Calculated properties

compound	symmetry	theory	cell volume per atom [A^3/atom]	measured
LuMnFeO4	Imma	r2SCAN	12.1	-
Dy3PtAl3Si2	P-62m	PBE	19.4	-
MoRuLiO6	R3	r2SCAN	11.0	-
PaLuRa2O6	C2/m	r2SCAN	16.9	-
népouite (Ni3Si2O9H4)	P31m	r²SCAN+U+rVV10	9.7	-
Ru3USi2	P6/mmm	r2SCAN	15.9	-
Ca9Ge	I4/mmm	r2SCAN	41.5	-
Be2AsI	C2/m	r²SCAN+rVV10	22.5	-
Sr2HgS3	C2	r2SCAN	27.3	-
UCaNaCl6	P3	r²SCAN+rVV10	23.0	-
BeEuSiO4	P63	r2SCAN	12.0	-
Mo3W3K2Te6	P21/m	r²SCAN+rVV10	26.5	-
Sn2SeS	Pmc21	r²SCAN+rVV10	25.9	-
Ag2RbAs	I41/amd	HSEsol	32.6	-
rhombohedral GaF3	-	r²SCAN+U	11.5	volume = 11.77 Å³/atom (293 K, diffraction)
TaO	Pm-3m	PBE	12.6	TaO (Fm-3m): volume = 10.50 Å³/atom (diffraction)
Lu2Cd	P63/mmc	r2SCAN	25.7	-
Sn2In3Ag4	P63/mmc	r2SCAN	23.4	-
Li4Mn2CN4	I4/mmm	r2SCAN	10.7	-
Tc4Cu3O12	Im-3	r2SCAN	10.6	-
Al2Mg2O5	P21	r2SCAN	12.4	-
FeLaCaO4	P4/nmm	r²SCAN+U	13.1	-
ScYGe	P-62m	r2SCAN	23.1	-
VNiB	Cmcm	r2SCAN	9.5	-